DFT results

rVV10 predicts that B6N5As [R32] has a C13 of -0.54 GPa, a C33 of 31.57 GPa, a C44 of 1.13 GPa and a νH of 0.252. GGA-PBEsol predicts that SnSi₁₃ [R3, no. 146] has a C13 of 42.53 GPa, a C33 of 180.7 GPa, a C44 of 51.93 GPa, a νH of 0.234, an empirically estimated Vickers hardness of 8.649 GPa and a polycrystalline P-wave velocity of 7.739 km s⁻¹. As measured, PtSe2 (layered, P-3m1) has a C33 of 31.8 GPa (film, low-frequency Raman and coherent phonon spectroscopy). PBE+D3(BJ) gives platinum(IV) selenide [P3̄m1, no. 164] (lattice parameters set to PtS₂ values) a C13 of 115.0 GPa, a C33 of 157.6 GPa, a C44 of 104.4 GPa and a νH of 0.311. GGA-PBEsol gives GaAlInP3 [P3m1] a C13 of 42.03 GPa, a C33 of 153.4 GPa and a C44 of 36.19 GPa. GGA-PBEsol gives Al₂Mg₃O₆ [R3m, no. 160] a C13 of 96.62 GPa, a C33 of 283.4 GPa, a C44 of 52.26 GPa, a νH of 0.347, a polycrystalline P-wave velocity of 8.566 km s⁻¹ and a polycrystalline transverse sound velocity of 4.149 km s⁻¹. Experimentally, Ti (P63/mmc) has a C13 of 69 GPa (α, hexagonal close-packed, single crystal, 298 K, adiabatic), a C33 of 180.7 GPa (hcp, single crystal, 298 K), a C44 of 46.7 GPa (hcp), a Poisson's ratio of 0.34 (hcp), a longitudinal speed of sound of 6100 m/s, or 6.1 km/s (298 K) and a transverse speed of sound of 3125 m/s (298 K). GGA-PBEsol gives alpha-Ti [P63/mmc] a C13 of 82.93 GPa, a C33 of 200.2 GPa, a C44 of 41.76 GPa, a νH of 0.333, a polycrystalline P-wave velocity of 6.156 km s⁻¹ and a polycrystalline transverse sound velocity of 3.083 km s⁻¹. GGA-PBEsol gives Nb₂Ge [P3̄m1, no. 164] a C13 of 140.3 GPa, a C33 of 255.9 GPa, a C44 of 72.86 GPa, an orientationally averaged unscreened plasma frequency of 5.402 eV, an ωp (basal plane) of 5.369 eV and a free-carrier plasma energy in the c direction of 5.467 eV. GGA-PBE predicts that SbPbPO6 [P312] has a C13 of 52.58 GPa, a C33 of 126.8 GPa, a C44 of 38.64 GPa, a νH of 0.298, a polycrystalline P-wave velocity of 5.316 km s⁻¹ and a polycrystalline transverse sound velocity of 2.850 km s⁻¹. r²SCAN predicts that SnGe [P3̄m1, no. 164] has a C13 of 27.87 GPa, a C33 of 116.2 GPa, a C44 of 25.33 GPa, a νH of 0.279, an empirically estimated Vickers hardness of 3.993 GPa and a polycrystalline P-wave velocity of 3.969 km s⁻¹. GGA-PBEsol gives Li2NiH4 [I4/mmm] a C13 of 7.46 GPa, a C33 of 76.96 GPa, a C44 of 6.91 GPa, a νH of 0.296, a polycrystalline P-wave velocity of 5.013 km s⁻¹ and a polycrystalline transverse sound velocity of 2.698 km s⁻¹. PBEsol+D3 predicts that AlGa₂As₃ [P3m1, no. 156] has a C13 of 36.69 GPa, a C33 of 144.9 GPa and a C44 of 36.56 GPa. GGA-PBE predicts that NbHfC₂ [P4/mmm, no. 123] has a C13 of 113.4 GPa, a C33 of 588.6 GPa, a C44 of 174.4 GPa, a νH of 0.207, a polycrystalline P-wave velocity of 7.171 km s⁻¹ and a polycrystalline transverse sound velocity of 4.357 km s⁻¹.